First-principles data

lithium peroxide (P$\bar{6}$2m), +1% uniaxial strain along [1-100] | r2SCAN | calculated smallest valence-to-conduction band gap at the same k-point: 3.433 eV [observed: unstrained LiO (P63/mmc): optical gap = 3.0 eV (powder, 295 K, UV/Vis diffuse reflectance)]
half-Heusler HfPtGe (F$\bar{4}$3m) | PBEsol | calculated smallest valence-to-conduction band gap at the same k-point: 1.276 eV